Simulation summary

compound & space group & case & theory & remark & result & experiment \\
\hline
wurtzite ZnO & P63mc & - & PBE & - & single-crystal elastic constant C33 196.6 GPa; single-crystal elastic constant C44 36.90 GPa & C33 210.9 GPa (single crystal), C44 42.5 GPa (hexagonal, single crystal, 293 K) \\
TiPdNi2Si4 & Pm & -1% biaxial strain in the (001) plane & PET-OMat-S (machine-learned potential) & - & strain energy E$_s$ 1.546 meV atom⁻¹; average in-plane stress (σ$_{xx}$ + σ$_{yy}$)/2 (tensile > 0) -1.690 GPa & - \\
shandite-type Co$_3$Sn$_2$S$_2$ & - & non-spin-polarized & PBE & - & D(E) averaged from about 0.4 eV below to about 0.4 eV above E$_F$ 0.573 states/eV per atom & - \\
In3GaN4 & Pm & +1.2% shear strain between [010] and [100] & CHGNet 0.3.0 (machine-learned potential) & without LO-TO splitting & top zone-centre optical mode 504 cm-1 & - \\
K2BiNbO6 & P4/mmm & - & SevenNet-0 (machine-learned potential) & - & Voigt–Reuss–Hill shear modulus 78.56 GPa; Young's modulus (Voigt–Reuss–Hill average) 189.9 GPa; single-crystal elastic constant C11 260.3 GPa; single-crystal elastic constant C12 36.41 GPa; single-crystal elastic constant C13 33.79 GPa; single-crystal elastic constant C33 250.1 GPa & - \\
V$_3$B$_4$ & Immm & (010) in-plane biaxial strain of +2%, no out-of-plane cell relaxation & r2SCAN & - & nearest-neighbor distance averaged over all atoms 1.981 Å; minimum distance from B to its nearest neighbors 1.758 Å; distance from B to its farthest first-shell neighbor 1.787 Å & - \\
Fe$_4$Co$_3$Ni & I4/mmm & - & r2SCAN & - & ΔH$_f$ -0.16 eV/atom & - \\
InNbN$_2$Br$_2$ & - & two-dimensional crystal & PBEsol & - & computed lowest direct bandgap 1.301 eV & - \\
strontium titanate (SrTiO$_3$) & Amm2 & (010) biaxial strain, ε = +1% & PBE & - & strain energy E$_s$ 2.092 meV atom⁻¹; average in-plane stress (σ$_{xx}$ + σ$_{yy}$)/2 (tensile > 0) 2.943 GPa & - \\
Ta2CS & Amm2 & - & PBE & - & ΔH$_f$ -0.35 eV/atom & - \\
Bi$_2$Te$_2$Se & - & two-dimensional crystal, isotropic in-plane strain of +0.8% & SCAN & doubtful: the k-points may have missed a band edge, or a crossing of bands & computed E$_g$ 0.94 eV & - \\
sodium iridate (Na$_2$IrO$_3$) & C2/m & +1.2% [010] uniaxial strain & PBEsol & - & V/N 11.3 Å3/atom & - \\
Ti$_2$WVO$_8$ & Cmmm & - & WC & not the ground state & net magnetic moment μ 0.23 μB per atom & - \\
La$_2$ScAlO$_6$ & I4/m & - & PBEsol & - & V/N 11.9 Å3/atom & - \\
InPS4 & I-4 & +2% uniaxial strain along [100] & HSE06@PBE & - & computed E$_g$ 3.33 eV & unstrained InPS4 (I-4): band gap 3.44 eV \\
Mg$_2$Co$_3$Pd$_3$C$_2$ & P$\bar{4}$m2 & - & MACE-MPA-0 (machine-learned potential) & without LO-TO splitting & top zone-centre optical mode 482 cm-1 & - \\
Cu$_2$NiSn & Pm & - & LDA & - & V/N 12.8 Å3/atom & Cu2NiSn (Fm-3m): volume 13.26 Å³/atom (diffraction) \\
PdPtBiI & P3m1 & - & SevenNet-0 (machine-learned potential) & - & ΔH$_f$ -0.13 eV/atom & - \\
PtNiCuAl$_3$ & P3m1 & - & MACE-MPA-0 (machine-learned potential) & without LO-TO splitting & top zone-centre optical mode 316 cm-1 & - \\
CdZnSSe & Pmm2 & - & GLLB-SC & - & electron effective mass 0.14 mₑ & - \\
β-tin & I4$_1$/amd & at a pressure of 3 GPa & PBEsol & - & in-plane ρ$_0$ × λ (⊥ c) 7.632 10⁻¹⁶ Ω m²; ρ$_{0λ}$ along c 8.848 10⁻¹⁶ Ω m² & - \\
GeSiO4 & Pmn21 & +3% shear strain between [001] and [100] & rigid-ion Morse (force field) & - & lowest zone-centre optic mode frequency (negative when imaginary) 150.8 cm-1 & - \\
NaMoO$_2$ & R$\bar{3}$m & (0001) biaxial strain, ε = -1.2% & WC & - & D(E) averaged from about 0.2 eV below to about 0.2 eV above E$_F$ 0.246 states/eV per atom; ⟨v$_F$⟩ 6.484 10⁵ m/s & - \\
VTi3Si4 & Pmmm & - & PBEsol & - & V/N 13.8 Å3/atom & - \\